Computed values

MgScCu2 (space group Fm-3m) by revTPSS → volume 15.9 Å³ per atom
Zn2Sn (space group Fm-3m) by hybrid DFT (HSE06) → volume 22.0 Å³ per atom
CdO (space group R3m) by optB86b-vdW → volume 16.6 Å³ per atom; vs experiment: CdO (Fm-3m): volume 12.94 Å³/atom (diffraction)
Ti2TaCu3 (space group P2/m) by optB88-vdW → volume 14.7 Å³ per atom